Computed values

Compound	Space group	Case	experiment	Method	Result
PdPtBi2O8	P2/m	on the lattice of NiPtBi2O8	-	PBEsol	average nearest-neighbor distance 2.006 Å; mean Pd-site bond distance (CN = 6) 2.015 Å
cubic SnSiO₄	F4̄3m	-	-	SevenNet-l3i5 (machine-learned potential)	bulk modulus K 98 GPa
monoclinic Cr₅CsSe₈	C2/m	-	-	PBEsol	highest spin moment of any atom 2.957 μ_B
tetragonal In₂Ba₃O₆	I4/mmm	ε_[100] = -0.75%, uniaxial	unstrained In2Ba3O6 (tetragonal, I4/mmm): band gap 2.8 eV (powder)	LAK	theoretical band gap Eg 1.57 eV
rhombohedral CoMn₃Nb₂	R3̄m	-	-	PBEsol	DOS near EF (about ±0.2 eV) 1.102 states/eV per atom
hexagonal Zn₄Mg₃Si₂	P6̄2m	-	-	PET-OMAD-S (machine-learned potential)	modulus of rigidity (Hill average) 24.95 GPa; Young's modulus (Voigt–Reuss–Hill average) 67.08 GPa; C11 104.7 GPa; C12 55.93 GPa; C13 52.35 GPa; C33 114.7 GPa
tetragonal H₄Pb₂CuO₄I₂	P4mm	-	-	HSE06	highest spin moment of any atom 0.730 μ_B; median optical transition energy 8.326 eV
monoclinic C₄H₁₀N₁₂O₈	C2/c	at 1.5 GPa	-	GW (G0W0@r²SCAN)	theoretical band gap Eg 5.89 eV